Computed values

According to MACE-MPA-0 (machine-learned potential), SnSi2Ge3 in Imm2 ((001) biaxial strain, ε = -1.2%) (remark: without LO-TO splitting) has a highest optical phonon frequency at Γ of 307 cm-1. According to GGA-PBE, Be12Pt in I4/mmm (remark: without LO-TO splitting) has a highest optical phonon frequency at Γ of 841 cm-1. According to PET-MAD-S 1.6 (machine-learned potential), NbWCO in Pmma (remark: without LO-TO splitting) has a highest optical phonon frequency at Γ of 841 cm-1. According to GGA-PBEsol, SiGe7 in P-43m (+1.6% biaxial strain in the (111) plane, other dimensions held) (remark: without LO-TO splitting) has a highest optical phonon frequency at Γ of 367 cm-1. At the GGA-PBE level, Bi2O2Se in I4/mmm (+1.5% uniaxial strain along [001], other dimensions held) (remark: without LO-TO splitting) shows a highest optical phonon frequency at Γ of 414 cm-1. At the r²SCAN level, a sheet of MoSe2 (remark: without LO-TO splitting) shows a highest optical phonon frequency at Γ of 353 cm-1. According to GGA-PBEsol, Fe6PtNi in P4/mmm (remark: without LO-TO splitting) has a highest optical phonon frequency at Γ of 299 cm-1. At the PET-MAD-S 1.6 (machine-learned potential) level, CsCl-type AgLa in Pm-3m ((001) biaxial strain, ε = -1%) (remark: without LO-TO splitting) shows a highest optical phonon frequency at Γ of 92 cm-1. According to PET-MAD-S 1.6 (machine-learned potential), In2Al3P4As in R3m (remark: without LO-TO splitting) has a highest optical phonon frequency at Γ of 467 cm-1. According to GGA-PBE, ScCuO2 in P3m1 (remark: without LO-TO splitting) has a highest optical phonon frequency at Γ of 586 cm-1. According to SevenNet-l3i5 (machine-learned potential), InBN2 in R3m (remark: without LO-TO splitting) has a highest optical phonon frequency at Γ of 1144 cm-1. According to PET-OMAD-S (machine-learned potential), HfSi5Ge5C in Cm (remark: without LO-TO splitting) has a highest optical phonon frequency at Γ of 704 cm-1. At the PET-OMat-S (machine-learned potential) level, In2PAs in P3m1 (-1.5% [0001] uniaxial strain) (remark: without LO-TO splitting) shows a highest optical phonon frequency at Γ of 292 cm-1. At the SevenNet-l3i5 (machine-learned potential) level, MnTiN2 in P63/mmc (remark: not the ground state; without LO-TO splitting) shows a highest optical phonon frequency at Γ of 613 cm-1. According to SevenNet-0 (machine-learned potential), TaB2 in P63/mmc (remark: without LO-TO splitting) has a highest optical phonon frequency at Γ of 826 cm-1. According to PET-OMAD-S (machine-learned potential), CdZnSSe in P3m1 (remark: without LO-TO splitting) has a highest optical phonon frequency at Γ of 318 cm-1. According to PET-OMAD-S (machine-learned potential), dilithium chromate in Cmcm (remark: without LO-TO splitting) has a highest optical phonon frequency at Γ of 953 cm-1. According to GGA-PBE, tetragonal barium metatitanate (+1.6% [001] uniaxial strain) (remark: without LO-TO splitting) has a highest optical phonon frequency at Γ of 594 cm-1. In experiments on unstrained BaTiO3 (P4mm), the highest zone-centre phonon is 515 cm⁻¹ (single crystal, Raman). At the GGA-PBE level, rock-salt HfN in Fm-3m (remark: without LO-TO splitting) shows a highest optical phonon frequency at Γ of 497 cm-1. According to SevenNet-l3i5 (machine-learned potential), MgZnSe2 in P3m1 (remark: without LO-TO splitting) has a highest optical phonon frequency at Γ of 300 cm-1. At the PET-OMat-S (machine-learned potential) level, BaSrPCl in P4/mmm (remark: without LO-TO splitting) shows a highest optical phonon frequency at Γ of 182 cm-1. At the GGA-PBE level, Hf3Si3N8 in P-6 (remark: without LO-TO splitting) shows a highest optical phonon frequency at Γ of 942 cm-1. According to PBE+D3(BJ), HgZnSbI in P3m1 (remark: without LO-TO splitting) has a highest optical phonon frequency at Γ of 208 cm-1. At the SevenNet-0 (machine-learned potential) level, RbTl2Bi in Fm-3m (remark: without LO-TO splitting) shows a highest optical phonon frequency at Γ of 75 cm-1. At the Tersoff (force field) level, wurtzite carborundum (-1.5% [0001] uniaxial strain) (remark: without LO-TO splitting) shows a highest optical phonon frequency at Γ of 1022 cm-1. Experimentally, unstrained SiC (3C (zinc blende), F-43m) has a highest zone-centre phonon of 797.5 cm⁻¹ (292 K, FTIR reflectance). At the r²SCAN level, PaIr3 in Pm-3m (+2.4% biaxial strain in the (001) plane, other dimensions held) (remark: without LO-TO splitting) shows a highest optical phonon frequency at Γ of 148 cm-1. At the PET-OMat-S (machine-learned potential) level, MgHgSeTe in Pmm2 (remark: without LO-TO splitting) shows a highest optical phonon frequency at Γ of 258 cm-1. According to PBE+D3, AlN in Fm-3m (+2% uniaxial strain along [111]) (remark: without LO-TO splitting) has a highest optical phonon frequency at Γ of 443 cm-1. Experimentally, AlN (F-43m) has a highest zone-centre phonon of 646 cm⁻¹ (film, infrared spectroscopic ellipsometry). At the GGA-PBE level, rock-salt MnTe in Fm-3m (remark: not the ground state; without LO-TO splitting) shows a highest optical phonon frequency at Γ of 138 cm-1. In experiments on MnTe (F-43m), the highest zone-centre phonon is 190 cm⁻¹ (film, 17 K, Raman scattering). At the LDA level, nitratine (nitrate of soda) in R-3c (remark: without LO-TO splitting) shows a highest optical phonon frequency at Γ of 1437 cm-1. Experimentally, NaNO3 (R-3c) has a highest zone-centre phonon of 1384 cm⁻¹ (powder, film, micro-Raman). At the GGA-PBEsol level, a freestanding sheet of molybdenum(IV) telluride (in-plane uniaxial ε = -1.6%, ⊥ shortest lattice translation) (remark: without LO-TO splitting) shows a highest optical phonon frequency at Γ of 296 cm-1. According to GGA-PBE, hafnium(IV) silicate in F-43m (remark: without LO-TO splitting) has a highest optical phonon frequency at Γ of 1055 cm-1. In the lab, HfSiO4 (I41/amd) shows a highest zone-centre phonon of 1022 cm⁻¹ (powder, Raman spectroscopy).